{"compound": "Ca3LaSbTe3", "space_group": "P4/nmm", "method": "HSE06 hybrid DFT", "theoretical band gap Eg [eV]": 0.00}
{"compound": "HgIn", "space_group": "R-3m", "method": "r2SCAN meta-GGA", "theoretical band gap Eg [eV]": 0.00, "expt.": "band gap 0 eV (a metal, no gap)"}
{"compound": "ScAl", "space_group": "Cmcm", "method": "r2SCAN meta-GGA", "volume per atom [Å^3/atom]": 20.1}
{"compound": "Na2CdS2", "space_group": "P2/m", "method": "r²SCAN+rVV10", "ρ_calc [g/cc]": 3.34, "formation energy with respect to competing phases [meV per atom]": 7, "crystal binding energy relative to isolated atoms [eV atom⁻¹]": 3.05}
{"compound": "KLi2Bi", "space_group": "Pmmn", "method": "r²SCAN+rVV10", "theoretical band gap Eg [eV]": 0.75}
{"compound": "KHF2", "space_group": "Cmc21", "method": "r2SCAN meta-GGA", "theoretical band gap Eg [eV]": 7.79}
{"compound": "Na2PdH4", "space_group": "P4/mmm", "method": "HSE06 hybrid DFT", "net magnetic moment μ [Bohr magnetons per atom]": 0.00}
{"compound": "full-Heusler MnFe2P", "method": "DFT (PBE)", "max. atomic moment [μB]": 2.50, "magnetisation μ0M [T]": 1.09, "magnitude of the spin polarisation P at the Fermi energy [%]": 100, "energy by which FM order is favored over the best competing order [meV per magnetic atom]": 24}
{"compound": "Ti2Ni2In", "space_group": "P4/mbm", "method": "DFT (PBE)", "net magnetic moment μ [Bohr magnetons per atom]": 0.00}
{"compound": "GeSb2Te4", "space_group": "R3m", "method": "r²SCAN+rVV10", "net magnetic moment μ [Bohr magnetons per atom]": 0.00}
{"compound": "LaCu4F12", "space_group": "Immm", "method": "r2SCAN meta-GGA", "volume per atom [Å^3/atom]": 13.6}
{"compound": "BaMnRhP2", "space_group": "P4/nmm", "method": "r2SCAN meta-GGA", "theoretical band gap Eg [eV]": 0.00}
{"compound": "MnF2·2H2O", "space_group": "Imm2", "method": "r²SCAN+rVV10", "volume per atom [Å^3/atom]": 8.3}
{"compound": "Al2Cr2S5", "space_group": "R-3m", "method": "r2SCAN meta-GGA", "volume per atom [Å^3/atom]": 19.6}
{"compound": "spinel ZnFe2O4", "space_group": "Fd-3m", "method": "DFT (PBE)", "max. atomic moment [μB]": 3.62, "magnetisation μ0M [T]": 0.00, "energy by which FM order is favored over the best competing order [meV per magnetic atom]": -145, "expt.": "ordered moment 3 μB (single crystal, for Fe, 6 K, single-crystal neutron diffraction); ZnFe2O4 (spinel, Fd-3m): saturation magnetisation 0.319 T (film, nanostructure, sputtered, annealed 200 C in air, nanocrystalline, cation-disordered, field in plane)"}
{"compound": "Cu2Be3Te4", "space_group": "P-43m", "method": "r2SCAN meta-GGA", "ρ_calc [g/cc]": 5.54, "formation energy with respect to competing phases [meV per atom]": 143, "crystal binding energy relative to isolated atoms [eV atom⁻¹]": 3.33}